Formula & Symmetry & Case & measured & Functional & Remark & Result \\
\hline
B1 beryllium telluride & - & - & - & DFT-HSE06 & - & DOS within ~0.2 eV of E_F 0.218 states/eV per atom; average Fermi velocity 7.071 10⁵ m/s \\
NbPdAl & I4mm, tetragonal & - & - & AM05 & - & DOS within ~0.2 eV of E_F 0.335 states/eV per atom; average Fermi velocity 5.098 10⁵ m/s \\
NbMoSi4 & C2/m & at 6 GPa & - & WC & - & DOS within ~0.2 eV of E_F 0.275 states/eV per atom \\
Sr2RhAg & P4/mmm, tetragonal & - & - & HISS & doubtful & DOS within ~0.2 eV of E_F 0.186 states/eV per atom \\
HfZrMoCu & F-43m & on the lattice of HfZrMoIr & - & r2SCAN+rVV10 & - & DOS within ~0.2 eV of E_F 0.668 states/eV per atom; average Fermi velocity 4.367 10⁵ m/s \\
Ti3Ir2ZnGaAl2 & Amm2, orthorhombic & - & - & DFT-r2SCAN & - & DOS within ~0.2 eV of E_F 0.724 states/eV per atom \\
Ba2Cd2Au4LiZn & C222 & - & - & OFR2 & doubtful & DOS within ~0.2 eV of E_F 0.424 states/eV per atom \\
ZnZrTa & Cmme, orthorhombic & - & - & WC & - & DOS within ~0.2 eV of E_F 0.884 states/eV per atom \\
hexagonal close-packed nickel & - & - & Ni (Fm-3m): ordered moment = 0.6 μB (for Ni, reduced to saturation at 0 K) & DFT-r2SCAN & - & DOS within ~0.2 eV of E_F 1.556 states/eV per atom; spin polarization near E_F -81.41 %; maximum site-projected spin moment 0.785 Bohr magnetons \\
TiRh7 & Fm-3m, cubic & - & - & DFT-HSE06 & - & DOS within ~0.2 eV of E_F 0.816 states/eV per atom; modulus of rigidity (Hill average) 170.2 GPa; polycrystalline Young's modulus (Hill) 424.3 GPa; elastic tensor component C11 441.6 GPa; elastic tensor component C12 197.2 GPa; elastic tensor component C44 212.6 GPa \\
In4BAs5 & R3m, rhombohedral & same cell size and shape as Ga4BAs5 & - & DFT-PBEsol & - & DOS within ~0.2 eV of E_F 0.086 states/eV per atom \\
Sc2TiGa & P4/mmm, tetragonal & - & - & DFT-HSE06 & - & DOS within ~0.2 eV of E_F 0.697 states/eV per atom; average Fermi velocity 4.253 10⁵ m/s; modulus of rigidity (Hill average) 50.88 GPa; polycrystalline Young's modulus (Hill) 127.0 GPa; elastic tensor component C11 148.0 GPa; elastic tensor component C12 27.53 GPa \\
Cu3Au2Sn & C2/m, monoclinic & - & - & WC & - & DOS within ~0.2 eV of E_F 0.302 states/eV per atom \\
Zr2RuSi2 & Immm, orthorhombic & uniaxial strain ε = -1% along [001] & - & DFT-HSE06 & - & DOS within ~0.2 eV of E_F 0.423 states/eV per atom; strain energy 1.632 meV per atom; tension-positive uniaxial stress -3.107 GPa \\
HfAsN & P4/nmm & - & - & TPSS & - & DOS within ~0.2 eV of E_F 0.119 states/eV per atom \\
Sb2AlP2As & P-3m1, trigonal & - & - & DFT-r2SCAN & doubtful: the k-mesh, or the interpolation on it, may be too coarse & DOS within ~0.2 eV of E_F 0.347 states/eV per atom \\
MgSc3Cu2 & P4/mmm, tetragonal & - & - & DFT-HSE06 & - & DOS within ~0.2 eV of E_F 0.483 states/eV per atom \\
MgHf2C & R3m, rhombohedral & - & - & rSCAN & - & DOS within ~0.2 eV of E_F 0.590 states/eV per atom; average Fermi velocity 3.723 10⁵ m/s \\
eta-AuSn4 & Ccce, orthorhombic & uniaxial strain ε = +1.6% along [001] & - & DFT (LDA) & - & DOS within ~0.2 eV of E_F 0.456 states/eV per atom \\
Pd3MgCu2 & P-3m1, trigonal & same cell size and shape as Pd3AgCu2 & - & r2SCAN+D3(BJ) & - & DOS within ~0.2 eV of E_F 0.394 states/eV per atom \\
SrIrF6 & R-3, rhombohedral & - & - & DFT-PBEsol & - & DOS within ~0.2 eV of E_F 0.974 states/eV per atom; spin polarization near E_F -98.93 %; modulus of rigidity (Hill average) 7.51 GPa; polycrystalline Young's modulus (Hill) 13.29 GPa; elastic tensor component C11 12.43 GPa; elastic tensor component C12 -7.91 GPa \\
SrRh2Sn2 & I4/mmm, tetragonal & - & - & DFT-PBEsol & - & DOS within ~0.2 eV of E_F 0.397 states/eV per atom; modulus of rigidity (Hill average) 38.55 GPa; polycrystalline Young's modulus (Hill) 100.7 GPa; elastic tensor component C11 132.7 GPa; elastic tensor component C12 69.11 GPa; elastic tensor component C13 62.72 GPa \\
MgYAlPb2 & P3m1, trigonal & - & - & DFT-HSE06 & - & DOS within ~0.2 eV of E_F 0.139 states/eV per atom \\
Zr2PdSb3 & P-4m2 & - & - & DFT-HSE06 & - & DOS within ~0.2 eV of E_F 0.369 states/eV per atom \\
Fe5Rh & C2/m, monoclinic & - & - & vdW-DF-C09 & - & DOS within ~0.2 eV of E_F 0.723 states/eV per atom; spin polarization near E_F 8.92 %; maximum site-projected spin moment 2.684 Bohr magnetons \\
Ti2Co3Cu & R-3m, rhombohedral & - & - & AM05 & - & DOS within ~0.2 eV of E_F 1.433 states/eV per atom; spin polarization near E_F -26.97 %; maximum site-projected spin moment 0.449 Bohr magnetons \\
B20 nickel monosilicide & - & uniaxial strain ε = +1.2% along [111] & - & DFT (LDA) & - & DOS within ~0.2 eV of E_F 0.333 states/eV per atom; strain energy 1.078 meV per atom; tension-positive uniaxial stress 2.436 GPa \\
Ti2V2Pt & I4/mmm, tetragonal & - & - & WC & - & DOS within ~0.2 eV of E_F 1.010 states/eV per atom \\
rock salt niobium carbide & - & - & - & DFT-HSE06 & - & DOS within ~0.2 eV of E_F 0.285 states/eV per atom; average Fermi velocity 10.40 10⁵ m/s \\
Mo2Ru3Ni & P3m1, trigonal & - & - & HISS & - & DOS within ~0.2 eV of E_F 0.713 states/eV per atom \\
ordered Ge1.5Si1.5C & R3m, rhombohedral & - & - & optB88-vdW & - & DOS within ~0.2 eV of E_F 0.141 states/eV per atom \\
LaPdAs2 & R-3m, rhombohedral & - & - & DFT (LDA) & - & DOS within ~0.2 eV of E_F 0.635 states/eV per atom; average Fermi velocity 3.470 10⁵ m/s \\